First-principles data

HSE06 gives delafossite PdCoO2 (R-3m) (+3.6% shear strain between [11-20] and [0001]) a DOS near E_F (about ±0.2 eV) of 0.078 states/eV per atom.

HISS gives Fe3Co4Ge2 (P-3m1) a DOS near E_F (about ±0.2 eV) of 0.178 states/eV per atom, a spin polarisation of the electronic states near the Fermi level of -6.77 % and a maximum spin magnetic moment on a single atom of 3.400 Bohr magnetons.

LDA predicts that ordered Zr0.5Ti0.5CoCuIn (P-4m2, No. 115) (+1.6% biaxial strain parallel to (110)) has a DOS near E_F (about ±0.2 eV) of 0.915 states/eV per atom, a strain energy per atom of 3.950 meV per atom and an average in-plane stress (tensile positive) of 2.880 GPa.

BEEF-vdW predicts that VW2 (I4/mmm) has a DOS near E_F (about ±0.2 eV) of 0.474 states/eV per atom and a Fermi-surface average of v_F of 6.489 10⁵ m/s.

PBEsol gives intermetallic AgScIrPt (F-43m, No. 216) a DOS near E_F (about ±0.2 eV) of 0.630 states/eV per atom, a Fermi-surface average of v_F of 4.605 10⁵ m/s, a Drude plasma energy ħω_p averaged over directions of 5.298 eV and a ρ × λ (directional average) of 9.883 10⁻¹⁶ Ω m².

AM05 predicts that NiO (nickel oxide) (P3m1, No. 156) has a DOS near E_F (about ±0.2 eV) of 0.922 states/eV per atom, a spin polarisation of the electronic states near the Fermi level of -47.55 % and a maximum spin magnetic moment on a single atom of 1.389 Bohr magnetons. Experimentally, NiO (rhombohedrally distorted rocksalt, antiferromagnetic, Fm-3m) has an ordered moment of 1.9 μB (for Ni, 7.7 K, neutron powder diffraction).

MS1 predicts that Heusler NbRu2Al (+1% axial strain in the [111] direction) has a DOS near E_F (about ±0.2 eV) of 0.039 states/eV per atom, a strain energy per atom of 1.454 meV per atom and an axial stress under uniaxial loading (tensile positive) of 3.389 GPa.

r2SCAN+rVV10 predicts that In3B2As5 (I-4m2, No. 119) has a DOS near E_F (about ±0.2 eV) of 0.047 states/eV per atom.

r2SCAN-L predicts that NbNiAg (P63/mmc) has a DOS near E_F (about ±0.2 eV) of 0.922 states/eV per atom.

TM gives B1 indium phosphide a DOS near E_F (about ±0.2 eV) of 0.511 states/eV per atom and a Fermi-surface average of v_F of 6.907 10⁵ m/s.

r2SCAN+D3(BJ) predicts that TaReS3Se (P3m1, No. 156) has a DOS near E_F (about ±0.2 eV) of 0.645 states/eV per atom.

PBEsol+D3 gives intermetallic CaMg2Ag2 (I4/mmm, No. 139) (+1% biaxial strain parallel to (100)) a DOS near E_F (about ±0.2 eV) of 0.495 states/eV per atom.

r2SCAN+rVV10 gives NbZn (P21/m) (on the lattice of MoZn) a DOS near E_F (about ±0.2 eV) of 0.582 states/eV per atom.

r2SCAN+rVV10 gives the calcium rhodium nitride Ca2RhN2 (I4/mmm, No. 139) a DOS near E_F (about ±0.2 eV) of 0.667 states/eV per atom.

r2SCAN+SOC gives ZrTi2S3Se3 (P3m1, No. 156) a DOS near E_F (about ±0.2 eV) of 0.138 states/eV per atom.

PBEsol predicts that intermetallic Mn2Fe2Ni (I4mm, No. 107) (+1% axial strain in the [001] direction) (remark: doubtful) has a DOS near E_F (about ±0.2 eV) of 1.047 states/eV per atom, a spin polarisation of the electronic states near the Fermi level of 25.66 %, a maximum spin magnetic moment on a single atom of 2.312 Bohr magnetons, a strain energy per atom of 0.748 meV per atom and an axial stress under uniaxial loading (tensile positive) of 2.279 GPa.